First-principles data

HSE06 run on SrCu2S2 (P-3m1, no. 164) finished: theoretical direct band gap = 2.21 eV
r2SCAN run on Cr2VO6 (P42/mnm) finished: V/N = 9.6 A^3/atom
r2SCAN run on CoCl2·2H2O (Immm, no. 71) finished: magnetization M = 0.00 μB per atom [observed: CoH4(ClO)2 (C2/m): saturation moment per atom 0.3333 μB (in a saturating field, 4 K, magnetization)]
HSE06 run on PdBrCl (P3m1, no. 156) finished: theoretical direct band gap = 2.40 eV
r²SCAN+rVV10 run on (H3O)K3(HSO4)4 (P1) finished: theoretical E_g = 6.49 eV
r2SCAN run on Nb2Ni7Si5 (I4/mmm, no. 139) finished: magnetization M = 0.00 μB per atom
PBE run on CoBeP (Pnma, no. 62) finished: ΔH_f = -0.39 eV atom⁻¹
r²SCAN+rVV10 run on Sc2Sb3Te3I9 (P31m, no. 157) finished: V/N = 37.6 A^3/atom
r²SCAN+rVV10 run on Ra2NdBiO6 (C2/m, no. 12) finished: V/N = 17.1 A^3/atom
G₀W₀@HSE06 run on Li2ZnGeSe4 (I-4, no. 82), start: HSE06 finished: lowest direct HSE06+G0W0 bandgap = 3.71 eV, G0W0 offset of the lowest direct gap above the band gap (HSE06 starting point) = 0.04 eV [observed: Li2ZnGeSe4 (monoclinic, Pc): band gap 2.5 eV (approximate value)]
r²SCAN+rVV10 fit to orders, mean field run on β-CsCoO2, transition: Néel finished: mean-field T_N from exchange constants fitted to magnetic orderings = 1243 K
r2SCAN run on LuCo4As2 (P4_2/mnm, no. 136) finished: magnetization M = 0.83 μB per atom